With PBE, we obtain for CrVS4 [Cmmm] a volume of 17.7 A^3/atom. With rigid-ion Morse (force field), we obtain for GeSiO4 [C2, No. 5] (-1% biaxial strain in the (001) plane) a volume of 17.1 A^3/atom. With PET-OMAD-S (machine-learned potential), we obtain for Zr3Fe4Sb2 [P-62m, No. 189] (at 6 GPa) a volume of 15.8 A^3/atom. With MACE-MPA-0 (machine-learned potential), we obtain for a two-dimensional (2D) nanosheet of PbO (+0.5% biaxial strain in its plane) an elastic strain energy of 0.325 meV per atom and a mean normal membrane stress (tension positive) of 0.243 N/m. Calculations on La5Sb3 [P63/mcm, No. 193] with PBE (remark: doubtful) yield an electronic density of states near the Fermi level (within about 0.4 eV) of 1.079 states/eV per atom. With PBE+U, we obtain for Mg5Eu6C [R-3c, No. 167] a cell length a of 7.897 Å and a unit-cell parameter c of 45.51 Å. Calculations on Zr2Fe3Ge [P63/mmc] (+3% uniaxial strain along [0001]) with SevenNet-0 (machine-learned potential) yield an elastic strain energy of 6.427 meV per atom and a σ_uniaxial (tensile > 0) of 4.595 GPa. With HSE06@PBE, we obtain for HfPtS2Se2 [Pm, No. 6] a calculated band gap of 0.86 eV. With r2SCAN, we obtain for TlAlPAs [Pmm2, No. 25] a calculated smallest valence-to-conduction band gap at the same k-point of 0.470 eV. With LDA, we obtain for AgCrSeTe [R3m, No. 160] (+3% biaxial strain in the (0001) plane, other dimensions held) a maximum local spin moment of 2.869 Bohr magnetons and a half-trace of the in-plane stress tensor (compression negative) of 3.681 GPa. Calculations on half-Heusler LaPtBi with SevenNet-0 (machine-learned potential) yield a volume of 28.3 A^3/atom. With rVV10, we obtain for Zr2Si4C5 [R-3m, No. 166] a volume of 12.2 A^3/atom. With LAK, we obtain for a sheet of GaS an ionization potential (IP) of 6.62 eV. Calculations on CeAu4Si2 [Cmmm, No. 65] with PBE yield a calculated band gap of 0.00 eV. With PBEsol, we obtain for Cd8S5Se3 [P3m1, No. 156] a harmonic average of the effective mass of holes over crystal directions of 0.249 m_e. With LDA, we obtain for Si5C3Ge2 [R3m] (remark: doubtful: the k-mesh, or the interpolation on it, may be too coarse) an electronic density of states near the Fermi level (within about 0.2 eV) of 0.214 states/eV per atom. Calculations on TaPbSe2 [P-6m2, No. 187] with LDA yield a cell length a of 3.397 Å, a unit-cell parameter c of 9.290 Å, a mass per unit volume of 9.766 g/cm^3, an average nearest-neighbor distance of 2.672 Å, a shortest bond length from Ta to its first coordination sphere of 2.566 Å and a largest Ta–ligand distance in the first coordination shell of 2.566 Å. Experimentally, it has a = 3.44, c = 9.35 Å (diffraction). With PBEsol, we obtain for CdZnW2O8 [P2] (+4.5% shear strain between [001] and [010]) an average nearest-neighbor distance of 1.892 Å, a shortest bond length from O to its first coordination sphere of 1.798 Å and a largest O–ligand distance in the first coordination shell of 2.425 Å. Calculations on Pt5PdGe2Si [Amm2] with r2SCAN yield a largest Pt–ligand distance in the first coordination shell of 2.958 Å. With HSE06@PBE, we obtain for BiSbS3 [Cc] a calculated smallest valence-to-conduction band gap at the same k-point of 2.256 eV. With GW (G0W0 from LDA), we obtain for rock-salt RbBr [Fm-3m, No. 225] a calculated smallest valence-to-conduction band gap at the same k-point of 6.687 eV. Experimentally, RbBr (Fm-3m) has a band gap of 7.7 eV (single crystal). With r2SCAN, we obtain for Ti9Nb [P-6m2] an electronic density of states near the Fermi level (within about 0.2 eV) of 1.081 states/eV per atom. With PBEsol, we obtain for BaCaNb2O6 [P4/mmm, No. 123] (+1.8% shear strain between [001] and [110]) an electronic density of states near the Fermi level (within about 0.2 eV) of 0.236 states/eV per atom, an elastic strain energy of 0.762 meV per atom and a shear component of the stress tensor of 1.012 GPa. With PBE, we obtain for Hg2SeTe [P-4m2, No. 115] (on the lattice of Cd2SeTe) an average nearest-neighbor distance of 2.750 Å and a ⟨d⟩ from the Hg site to its 4 NNs of 2.779 Å.